Computed values

| crystal | symmetry | case | functional | result | lab value |
|---|---|---|---|---|---|
| SnHF3 | P21/c | 119Sn Mössbauer spectrum | r2SCAN+rVV10 | isomer shift at Sn nuclei (CaSnO₃ or SnO₂ standard) 3.69 mm/s; Sn quadrupole splitting 1.91 mm/s; Vzz(Sn) -23.0 ×10²¹ V/m²; EFG asymmetry parameter η at the Sn site 0.02 | - |
| Ti₂PtAgAl₂ | P6̄m2 | - | r2SCAN | Ti 3d partial density of states at the Fermi level per eV per Ti atom 0.85; Pt 5d partial density of states at the Fermi level per eV per Pt atom 0.20; Ag 4d partial density of states at the Fermi level per eV per Ag atom 0.074; Al 3p partial density of states at the Fermi level per eV per Al atom 0.23 | - |
| Sr₂NiAuP₂ | P6̄m2 | - | r2SCAN | avg. Bader charge (Sr) 1.43 e; avg. Bader charge (Ni) -0.25 e; avg. Bader charge (Au) -0.64 e; avg. Bader charge (P) -0.98 e | - |
| KTl₂Np₃S₈ | R3m | - | r2SCAN+rVV10 | Js 0.22 T; DOS spin polarization at EF 93 % | - |
| C₁₅H₁₉NO₃ | P2₁ | - | r2SCAN+rVV10 | E_f -0.21 eV atom⁻¹ | - |
| CsCu₂Cl₃ | Cmcm | - | r2SCAN with spin–orbit coupling | r²SCAN bandgap including SOC 2.32 eV | CsCu2Cl3 (Cmcm): optical gap = 4.33 eV (film, 90 K, optical absorption) |
| TiNbS₄ | C2/m | - | r2SCAN+rVV10 | ε2 at 0.5 eV excluding the intraband (Drude) term 3.6; ε2 at 0.75 eV excluding the intraband (Drude) term 7.4; ε2 at 1 eV excluding the intraband (Drude) term 7.5; ε2 at 1.25 eV excluding the intraband (Drude) term 9.3; ε2 at 1.5 eV excluding the intraband (Drude) term 11; ε2 at 2 eV excluding the intraband (Drude) term 11 | - |
| Ba₆N₃H₂Cl | P3̄m1 | - | r2SCAN+rVV10 shifted to the HSE06 gap | ordinary refractive index at 589 nm 2.59; RI at 589 nm (along c) 2.60 | - |
| VCo₄Ge₂ | R3̄m | - | r2SCAN | occupation n_3d per V atom 4.0; occupied V 3d band center relative to the Fermi level -2.94 eV; occupation n_3d per Co atom 7.9; occupied Co 3d band center relative to the Fermi level -2.09 eV; occupation n_4s per Ge atom 1.4; occupied Ge 4s band center relative to the Fermi level -9.90 eV | - |
| Ca4Pd3Bi8 | P-4m2 | - | r2SCAN+rVV10 | Ca 3d partial density of states at the Fermi level per eV per Ca atom 0.36; Pd 4d partial density of states at the Fermi level per eV per Pd atom 0.30; Bi 6s partial density of states at the Fermi level per eV per Bi atom 0.021; Bi 6p partial density of states at the Fermi level per eV per Bi atom 0.63 | - |
| La₄Sn | Imma | - | r2SCAN | mean Bader basin volume V_Bader of La 30.5 Å3; mean Bader basin volume V_Bader of Sn 39.8 Å3 | - |
| ZrTiCo₁₁ | Imm2 | - | r2SCAN | shear modulus μ 80.8 GPa; modulus of elasticity in tension 213 GPa; Poisson's ratio ν 0.32; density ρ 8.33 g/cc; bulk modulus under hydrostatic loading 192 GPa; A^U 0.26 | - |